Computed values

According to rVV10, Ta2PtTe6 in C2/m has a volume of 28.5 Å³/atom.

According to HSE06, NaLi2Rh3S6 in R-3 has a volume of 16.4 Å³/atom.

According to PBEsol, alpha-PbO2-type SnO2 in Pbcn has a volume of 12.0 Å³/atom. Measurements on SnO2 (P42/mnm) find a volume of 11.91 Å³/atom (diffraction).

At the PET-OMat-S (machine-learned potential) level, Ga3AgBa in I4mm shows a volume of 23.9 Å³/atom.

According to PBEsol0, AgCaSb in Pnma has a volume of 24.2 Å³/atom. In experiments on AgCaSb (Pnma), the volume is 24.75 Å³/atom (diffraction).

At the r²SCAN level, AlGaHgS3Se in P1 shows a volume of 23.6 Å³/atom.

At the vdW-DF3-opt2 level, TaPO5 in P4/nmm shows a volume of 12.0 Å³/atom. When TaPO5 (P21/c) is measured, the volume is 14.08 Å³/atom (diffraction).

At the HSEsol level, Ta4Mg5 in I4/mmm shows a volume of 19.4 Å³/atom.

At the rev-vdW-DF2 level, Nb3Se2 in Fmmm shows a volume of 19.4 Å³/atom.

According to r²SCAN, ScGaIn4N6 in Pmm2 has a volume of 14.7 Å³/atom.

According to mBEEF, Hg2Mg2Se3S in Pm has a volume of 26.9 Å³/atom.

According to PET-OMat-S (machine-learned potential), CdPb2SSe2 in I4mm has a volume of 27.1 Å³/atom.